Calculated properties

According to r²SCAN, Ti4VZn5 (space group Pmmm) has a field gradient Vzz (V) of 0.74 ×10²¹ V/m², a field gradient's asymmetry (V) of 0.70, a quadrupole coupling size (V) of 0.936 MHz and a highest NQR line (V) of 0.190 MHz.
According to r2SCAN+rVV10 with HSE06 band edges, a tetragonal YB4(100)/hexagonal CaAgAs(0001) stack (remark: this method failed a lab check: a barrier's change between two metals on one substrate) has an electron barrier of -0.21 eV and a hole barrier of 0.27 eV.
At the r2SCAN+rVV10 level, LaAuTe2 (space group P-42_1m) shows a field gradient Vzz (Au) of 7.75 ×10²¹ V/m² and a field gradient's asymmetry (Au) of 0.00.
At the HSE06 + spin-orbit coupling level, Ga2S3 (space group R-3m) shows a undoped Seebeck coefficient (a, 600 K) of -670 μV/K, a undoped Seebeck coefficient (a, 900 K) of -427 μV/K, a undoped Seebeck coefficient (c, 600 K) of 14 μV/K and a undoped Seebeck coefficient (c, 900 K) of -4 μV/K.
At the r2SCAN with HSE06 band edges level, cobalt at the aluminum position (Co_Al) in kyanite-type Al2GeO5 (space group P-1) (2i, frac. coords. 0.04 0.32 0.3, growth conditions minimizing the defect's E_form) shows a formation energy with Fermi level in mid gap of 0.19 eV.
In experiments on Cu2ZnGeSe4 (I-4), the band gap is 1.38 eV (powder, diffuse reflectance). According to GW (G₀W₀@r2SCAN), kesterite-type Cu2ZnGeSe4 has a calculated band gap of 0.9 eV.
According to HSE06 + spin-orbit coupling, holes in TeO3 (space group C2/m) has a Seebeck coefficient at 300 K (doping 1e+18 per cm³) of 743 μV/K, a Seebeck coefficient at 300 K (doping 1e+19 per cm³) of 544 μV/K, a Seebeck coefficient at 300 K (doping 1e+20 per cm³) of 349 μV/K and a Seebeck coefficient at 300 K (doping 1e+21 per cm³) of 173 μV/K.
At the r²SCAN level, Ir-193 Moessbauer spectrometry of Zr3IrC (space group Cmcm) shows a quadrupole splitting (Ir) of 4.62 mm/s, a field gradient Vzz (Ir) of 28.6 ×10²¹ V/m² and a field gradient's asymmetry (Ir) of 0.54.
According to r²SCAN, Au-197 Moessbauer spectrometry of BaAuZn (space group P-6m2) has a quadrupole splitting (Au) of 2.90 mm/s, a field gradient Vzz (Au) of 27.3 ×10²¹ V/m² and a field gradient's asymmetry (Au) of 0.00.
At the r2SCAN + spin-orbit coupling level, GdCrO4 (space group I4122) shows an orbital moments (spins along c, Gd) of 0.012 μB and an orbital moments (spins along a, Gd) of 0.012 μB.
At the r²SCAN level, URuSi (space group Pnma) shows a states at the Fermi level per eV per atom of its element (U 6d) of 0.29, a states at the Fermi level per eV per atom of its element (U 5f) of 1.31, a states at the Fermi level per eV per atom of its element (Ru 4d) of 0.37 and a states at the Fermi level per eV per atom of its element (Si 3p) of 0.21.
At the r²SCAN level, Pd2PtGa2 (space group Cmc2_1) shows a field gradient Vzz (Pt) of 8.73 ×10²¹ V/m² and a field gradient's asymmetry (Pt) of 0.66.
At the r²SCAN level, Sr2PtGa (space group P21/m) shows a field gradient Vzz (Pt) of -18.2 ×10²¹ V/m² and a field gradient's asymmetry (Pt) of 0.40.
At the r²SCAN level, PtZn5 (space group Cmmm) shows a field gradient Vzz (Pt) of -3.93 ×10²¹ V/m² and a field gradient's asymmetry (Pt) of 0.44.
At the r2SCAN with HSE06 band edges level, lanthanum at the barium position (La_Ba) in barylite-1O (BaBe2Si2O7) (in the growth regime where the defect forms most readily) (remark: further charges may be stable) shows a formation energy with Fermi level in mid gap of 0.08 eV.
At the HSE06 + spin-orbit coupling level, p-type conduction in BaSr2Bi2 (space group P-3m1) shows a highest power factor over relaxation time (300 K) of 5.6 ×10¹⁰ W/(m K² s).